Calculated properties

With PET-OMAD-S (machine-learned potential), we obtain for Zr3AlTe [No. 63] (remark: without LO-TO splitting) a highest zone-center phonon frequency of 353 cm⁻¹.
With HSE06+D3, we obtain for beta-InSe [P63/mmc] (+2% uniaxial strain along [0001], other dimensions held) (remark: without LO-TO splitting) a highest zone-center phonon frequency of 229 cm⁻¹. As measured, unstrained InSe (P63/mmc) has a highest zone-centre phonon of 227 cm⁻¹ (micro-Raman at room temperature).
Calculations on Ba2CoSeO6 [No. 225] with PET-OMat-S (machine-learned potential) (remark: without LO-TO splitting) yield a highest zone-center phonon frequency of 601 cm⁻¹.
Calculations on Ta2Si2CGe3 [No. 35] with PET-MAD-S 1.6 (machine-learned potential) (remark: without LO-TO splitting) yield a highest zone-center phonon frequency of 745 cm⁻¹.
With rVV10, we obtain for C34H20F4O2 [No. 2] (at 4.5 GPa) (remark: without LO-TO splitting) a highest zone-center phonon frequency of 3188 cm⁻¹.
Calculations on TaNbN2 [No. 164] with MACE-MPA-0 (machine-learned potential) (remark: without LO-TO splitting) yield a highest zone-center phonon frequency of 514 cm⁻¹.
Calculations on C2H3AuClN [P21/m] (at 1 GPa) with r²SCAN+D3(BJ) (remark: without LO-TO splitting) yield a highest zone-center phonon frequency of 3123 cm⁻¹.
Calculations on Hf3Cr2In3 [No. 71] with PBEsol (remark: not the ground state; without LO-TO splitting) yield a highest zone-center phonon frequency of 233 cm⁻¹.